compound	space group	case	functional	V_PBEsol [Å3/atom]	E_f (PBEsol) [eV atom⁻¹]	measured
gamma''-NbNi₃	I4/mmm, #139	compare: structure	DFT-PBEsol	11.91	-0.322	volume = 12.14 Å³/atom (diffraction); NbNi3 (Pmmn): formation enthalpy = -130 kJ/mol (give or take 0.049, by calorimetry)
rhombohedral Co₂(CN₂)₃	R3̄c, #167	compare: elements	DFT-PBEsol	9.48	0.183	-
rhombohedral SrAg₄As₂	R3̄m, #166	compare: mixture	DFT-PBEsol	20.09	-0.328	-
orthorhombic LiH₂AsO₄	Fdd2, #43	compare: mixture	DFT-PBEsol	10.68	-1.414	LiH2AsO4 (Pna21): volume = 11.31 Å³/atom (diffraction)